First-principles data

Crystal & Space group & System & Method & Remark & Result & measured \\
\hline
tetragonal EuRe$_{4}$B$_{4}$ & P4$_{2}$/n & - & PBE+U & - & lattice constant a 7.487 Å; lattice constant c 4.239 Å & - \\
tetragonal ordered Mg$_{0.5}$Cd$_{0.5}$Te & P-4m2 & +1.2% uniaxial strain along [001] & PBEsol & - & lattice constant a 4.561 Å; lattice constant c 6.514 Å; density 4.803 g/cm³; mean distance to the nearest neighbour 2.795 Å; shortest distance from Cd to its first shell of neighbours 2.816 Å; longest distance from Cd to its first shell of neighbours 2.816 Å & - \\
hexagonal ordered W$_{0.5}$Mo$_{0.5}$N & P6$_{3}$/mmc & - & PBEsol & - & lattice constant a 2.831 Å; lattice constant c 11.43 Å; density 12.88 g/cm³; mean distance to the nearest neighbour 2.159 Å; shortest distance from W to its first shell of neighbours 2.196 Å; longest distance from W to its first shell of neighbours 2.196 Å & - \\
ordered W$_{0.5}$Mo$_{0.5}$Te$_{2}$ & - & 2D sheet & PBE & - & lattice constant a 3.479 Å; lattice constant b 6.330 Å; mean distance to the nearest neighbour 2.748 Å; height between the outermost atoms 4.154 Å & - \\
trigonal TaNbC & P3m1 & +1.5% biaxial strain in the (0001) plane & PBEsol & - & lattice constant a 3.149 Å; lattice constant c 4.895 Å; density 11.29 g/cm³; mean distance to the nearest neighbour 2.192 Å; shortest distance from Ta to its first shell of neighbours 2.189 Å; longest distance from Ta to its first shell of neighbours 2.189 Å & - \\
tetragonal LuBa$_{2}$Cu$_{3}$O$_{6}$ & P4/mmm & -1.6% biaxial strain in the (001) plane & r2SCAN & - & lattice constant a 3.762 Å; lattice constant c 12.10 Å; density 7.141 g/cm³; mean distance to the nearest neighbour 2.043 Å; shortest distance from Ba to its first shell of neighbours 2.721 Å; longest distance from Ba to its first shell of neighbours 2.954 Å & unstrained LuBa2Cu3O6 (P4/mmm): a = 3.84, c = 11.841 Å (diffraction) \\
orthorhombic ordered PtGe$_{0.5}$Si$_{0.5}$ & Pmc2$_{1}$ & - & PBE & - & lattice constant a 3.696 Å; lattice constant b 6.090 Å; lattice constant c 5.741 Å; density 12.61 g/cm³; mean distance to the nearest neighbour 2.457 Å; shortest distance from Pt to its first shell of neighbours 2.415 Å & - \\
rhombohedral Ge$_{5}$Si$_{9}$ & R3m & - & PBE & - & lattice constant a 3.932 Å; lattice constant c 67.40 Å; density 3.401 g/cm³; mean distance to the nearest neighbour 2.395 Å; shortest distance from Si to its first shell of neighbours 2.365 Å; longest distance from Si to its first shell of neighbours 2.428 Å & - \\
tetragonal ordered Ga$_{0.75}$Al$_{0.25}$As & P-4m2 & - & PBEsol & - & lattice constant a 4.026 Å; lattice constant c 11.36 Å; density 4.833 g/cm³; mean distance to the nearest neighbour 2.462 Å; shortest distance from Ga to its first shell of neighbours 2.463 Å; longest distance from Ga to its first shell of neighbours 2.467 Å & - \\
monoclinic La$_{4}$O$_{3}$S$_{3}$ & P2/m & at 3 GPa & PBEsol & - & lattice constant a 6.529 Å; lattice constant b 3.873 Å; lattice constant c 8.095 Å; density 5.721 g/cm³; mean distance to the nearest neighbour 2.521 Å; shortest distance from S to its first shell of neighbours 2.676 Å & - \\
monoclinic NbMo$_{3}$ & P2/m & - & PBEsol & - & lattice constant a 2.749 Å; lattice constant b 4.463 Å; lattice constant c 5.228 Å; density 10.01 g/cm³; mean distance to the nearest neighbour 2.723 Å & - \\
willemite-II Si$_{3}$N$_{4}$ & - & at 4 GPa & PBEsol & - & lattice constant a 6.425 Å; density 3.513 g/cm³; mean distance to the nearest neighbour 1.740 Å; shortest distance from N to its first shell of neighbours 1.740 Å; longest distance from N to its first shell of neighbours 1.740 Å; change in volume -1.480 % & Si3N4 (phase not stated) at ambient pressure: density 3.18 g/cm³ (ceramic, >99% pure) \\
NaSbSeTe & - & sheet, -2.4% uniaxial strain along a shortest lattice vector & PBEsol & - & lattice constant a 4.126 Å; lattice constant b 4.318 Å; mean distance to the nearest neighbour 2.741 Å; height between the outermost atoms 9.589 Å; shortest distance from Na to its first shell of neighbours 2.986 Å; longest distance from Na to its first shell of neighbours 3.300 Å & - \\
orthorhombic Ti$_{3}$Mn$_{3}$InSb & Amm2 & +2.4% biaxial strain in the (001) plane & PBEsol & doubtful & lattice constant a 4.555 Å; lattice constant b 6.309 Å; lattice constant c 8.847 Å; density 7.119 g/cm³; mean distance to the nearest neighbour 2.531 Å; shortest distance from Ti to its first shell of neighbours 2.416 Å & - \\
monoclinic Ba$_{2}$Bi$_{2}$O$_{5}$ & P2$_{1}$/c & +1.2% biaxial strain in the (001) plane & r2SCAN & - & lattice constant a 7.505 Å; lattice constant b 7.634 Å; lattice constant c 6.088 Å; density 7.473 g/cm³; mean distance to the nearest neighbour 2.222 Å; shortest distance from Bi to its first shell of neighbours 2.077 Å & Ba2Bi2O5 (P21/c): a = 7.341, b = 7.579, c = 6.072 Å (synchrotron X-ray and neutron powder diffraction, on the paper's own axes) \\
monoclinic GaIn$_{2}$BN$_{4}$ & Cm & - & PBE & - & lattice constant a 11.93 Å; lattice constant b 3.315 Å; lattice constant c 5.570 Å; density 6.151 g/cm³; mean distance to the nearest neighbour 1.811 Å; β of the conventional cell 116.1 ° & - \\